* OsAl2 (I4/mmm): r2SCAN lattice constant a 3.158 Å, lattice constant c 8.308 Å; vs measured: a = 3.162, c = 8.302 Å (MoSi2 type)
* langasite-type STGS: BLYP formation energy -2.76 eV/atom
* B2 ScPd: optB86b-vdW lattice constant a 3.283 Å; vs measured: a = 3.283 Å (experimental lattice constant quoted from earlier work)
* lawrencite (iron(II) chloride) (No. 166): MS2 (remark: in its own antiferromagnetic order) net magnetic moment 0.00 μB/atom; vs measured: saturation moment per atom = 1.467 μB (single crystal, in a saturating field, 4.2 K, saturation magnetisation above the metamagnetic transition)